{"formula": "niobium(II) sulfide", "sg": "P-6m2", "case": "-1% biaxial strain in the (10-10) plane", "xc": "r2SCAN+rVV10", "density of states within about 0.2 eV of the Fermi level [states/eV per atom]": 0.583, "mean Fermi velocity [10⁵ m/s]": 5.856, "energy relative to the unstrained cell [meV/atom]": 3.742, "mean in-plane stress, positive in tension [GPa]": -3.795}
{"formula": "CrN", "sg": "P-62m", "xc": "optB88-vdW", "density of states within about 0.2 eV of the Fermi level [states/eV per atom]": 0.766, "spin polarisation near the Fermi level [%]": 38.25, "largest spin moment on one atom [μB]": 1.227, "measured": "CrN (orthorhombic antiferromagnetic, Pnma): ordered moment 2.36 μB (for Cr, neutron diffraction)"}
{"formula": "WP2", "sg": "C2/m", "case": "+3% uniaxial strain along [100], other dimensions held", "xc": "HSEsol", "density of states within about 0.2 eV of the Fermi level [states/eV per atom]": 0.179, "energy relative to the unstrained cell [meV/atom]": 18.93, "uniaxial stress, positive in tension [GPa]": 13.57}
{"formula": "NiFe2W", "sg": "P4/mmm", "xc": "AM05", "density of states within about 0.2 eV of the Fermi level [states/eV per atom]": 0.710, "mean Fermi velocity [10⁵ m/s]": 2.827, "spin polarisation near the Fermi level [%]": -56.53, "largest spin moment on one atom [μB]": 1.135}
{"formula": "Ag3AuLa2", "sg": "Pmm2", "case": "at 2 GPa", "xc": "GGA-PBEsol", "density of states within about 0.2 eV of the Fermi level [states/eV per atom]": 0.864}
{"formula": "Ag3In", "sg": "Pmmm", "xc": "r²SCAN", "density of states within about 0.2 eV of the Fermi level [states/eV per atom]": 0.282, "mean Fermi velocity [10⁵ m/s]": 11.80, "Drude plasma energy (mean over directions) [eV]": 8.299, "resistivity times mean free path, ρλ (mean over directions) [10⁻¹⁶ Ω m²]": 9.554}
{"formula": "epsilon1-tricopper germanide", "case": "+1.5% biaxial strain in the (001) plane, other dimensions held", "xc": "PBEsol+D3(BJ)", "density of states within about 0.2 eV of the Fermi level [states/eV per atom]": 0.267}
{"formula": "ordered Sn0.2Ge0.8", "sg": "R3m", "case": "-0.8% uniaxial strain along [0001]", "xc": "r²SCAN", "density of states within about 0.2 eV of the Fermi level [states/eV per atom]": 0.029, "energy relative to the unstrained cell [meV/atom]": 0.654, "uniaxial stress, positive in tension [GPa]": -1.041}